Computed values

| Formula | Space group | Functional | Remark | ΔE_f [eV atom⁻¹] | experiment |
|---|---|---|---|---|---|
| AlRhZr | No. 189 | OFR2 | - | -0.87 | - |
| NiVAs | No. 62 | SevenNet-0 (machine-learned potential) | - | -0.44 | - |
| FePb2SeTe2 | C2/m | DFT (PBEsol) | - | -0.11 | - |
| Re₂Y₂CSi₂ | No. 12 | r2SCAN meta-GGA | - | -0.72 | - |
| Zr5Al2Ge3 | R-3m | HSE06 hybrid DFT | - | -0.53 | - |
| C₄S₆ | No. 14 | rVV10 | - | 0.17 | - |
| Pd₄Si | No. 129 | HSE06 hybrid DFT | doubtful: it includes the strain energy of another functional's geometry | -0.58 | - |
| Pd2In | Pnma | r2SCAN meta-GGA | - | -0.56 | formation enthalpy = -181.2 kJ/mol (powder, 320 K, liquid-tin solution calorimetry) |